We ran DFT-LDA on a (100)-oriented surface of Si3GeSn2 (I-4m2) (4.1 Å film, hydrogen-capped) and found that its electron affinity χ is 3.50 eV.

We ran DFT-LDA on Hg2Cd3STe4 (Cm) and found that its formation energy is -0.31 eV atom⁻¹.

In the lab, LaC2 (I4/mmm) shows a volume of 16.95 Å³/atom (diffraction). We ran PET-OMAD-S (machine-learned potential) on CaC2-type lanthanum dicarbide and found that its volume is 16.6 Å3/atom.

In the lab, SnS1.25Se0.75 (alloy, P-3m1) shows an optical gap of 1.71 eV (300 K, piezoreflectance). When Sn4S5Se3 (P3m1) is calculated with PBE+D3(BJ), the calculated largest Eg near the Fermi energy is 0.319 eV and the calculated HOMO-LUMO energy gap ΔEHL is 0.319 eV.